monoclinic Ga₂Al₂GeO₈(001) [#12], 22.9 Å thick layer; GGA-PBEsol; surface energy σ 1.5 J/m²
cubic Al₄SbP₃ [#215], silicon substitutional on antimony, 1/4 substitution; GGA-PBEsol; substitution energy 1.1 eV
orthorhombic MoReS₂Te₂ [#44], arsenic substitutional on sulfur (next to 2 Mo and 1 Re), As doping level: 12.5%; GGA-PBE; lattice constant a 7.069 Å; lattice parameter b 7.385 Å; lattice constant c 10.32 Å; average distance from the impurity site to the 3 nearest atoms 2.504 Å; change in average atomic volume 0.234 %
wurtzite ZnO [P63mc], (10-10) surface, 11.2 Å film; HSE06@PBE; calculated direct band gap 2.571 eV; vs lab value: bulk ZnO (P63mc): band gap = 3.4 eV
rhombohedral PbSnSTe [#160], neutral tin monovacancy, 28-atom cell, chemical potentials of the pure elements; PET-OMat-S (machine-learned potential); formation enthalpy 0.9 eV
tetragonal LaFeSi [#129], manganese substitutional on iron, 1/8 substitution; GGA-PBEsol; lattice constant a 4.046 Å; lattice constant c 7.061 Å; average distance from the impurity site to the 4 nearest atoms 2.354 Å; change in average atomic volume 0.414 %
orthorhombic TiNbSi₄ [#22], neutral silicon monovacancy (10-fold site), 36-atom cell, chemical potentials of the pure elements; r²SCAN; formation enthalpy 2.3 eV
hexagonal TaNb₃N₄ [#187]; GGA-PBE; lattice constant a 2.957 Å; lattice constant c 11.54 Å
Li2CaAg3 [P-3m1]; DFT-LDA; bulk modulus B 51 GPa
In3AsSb2 [Imm2]; GGA-PBE; lattice constant a 4.598 Å; lattice parameter b 13.77 Å; lattice constant c 6.465 Å; crystal density 5.379 g/cm3; average nearest-neighbor distance 2.749 Å; smallest interatomic separation 2.684 Å
rhombohedral elemental antimony; GGA-PBEsol; lattice constant a 4.324 Å; lattice constant c 11.04 Å; crystal density 6.784 g/cm3; average nearest-neighbor distance 2.933 Å; smallest interatomic separation 2.933 Å; vs lab value: a = 4.307, c = 11.273 Å (trigonal), density = 6.684 g/cm³ (metallic, hexagonal)
monoclinic InScO₃ [#12]; GGA-PBE; average electron effective mass 0.41 m0
C15 CaAl₂; GGA-PBE; average DOS within approximately ±0.4 eV of the Fermi level 0.516 states/eV per atom
InGaAlAs₃, thin (100)-oriented layer, t_film ≈ 8 Å, surface ∥ parent {100}_tet, Sb replacing the outermost As; PW91; calculated direct band gap 0.484 eV
trigonal TiSiC₂ [#156], neutral carbon-on-silicon antisite, 36-site supercell; GGA-PBEsol; mean outward relaxation of the nearest neighbours around the defect -0.244 Å; displacement d_max of the most displaced host atom 0.275 Å
hexagonal indium metal [#194]; GGA-PBE; lattice constant a 3.383 Å; lattice constant c 11.11 Å; crystal density 6.925 g/cm3; average nearest-neighbor distance 3.383 Å; smallest interatomic separation 3.383 Å; vs lab value: In (A6, I4/mmm): density = 7.31 g/cm³ (298 K)
ZrTiC2 [Pmmn], (010) surface, 9.6 Å film; DFT-LDA; electron work function 4.1 eV
rhombohedral GaAlO₃ [#161], tin substitutional on aluminum, 1/8 substitution; GGA-PBEsol (remark: doubtful); substitution energy 6.4 eV
rhombohedral thallium bismuth diselenide(112̄0) [#166], 6.5 Å thick layer; HSE03; electron affinity χ 4.5 eV
orthorhombic MnAl₂Te₄ [#42], chromium substitutional on manganese, 1/4 substitution; GGA-PBEsol; substitution energy 0.8 eV
monoclinic HfZrN₂ [#12]; vdW-DF-cx; average DOS within approximately ±0.2 eV of the Fermi level 0.262 states/eV per atom
trigonal In₂AlP₂As [#156], silicon substitutional on arsenic, 1/4 substitution; MS2 (remark: doubtful: the moment doesn't fit the electron count, so bands are partly filled on this k-mesh); M_tot per cell 0.556 Bohr magnetons; largest atomic spin magnetic moment 0.082 Bohr magnetons
MoCoNiCu [I-4m2]; PET-OMat-S (machine-learned potential); mean atomic volume 12 A^3/atom
tetragonal tungsten silicide, neutral silicon monovacancy, biaxially strained by -3.6% in the (001) plane, cell of 27 atoms; RPBE; average DOS within approximately ±0.4 eV of the Fermi level 0.301 states/eV per atom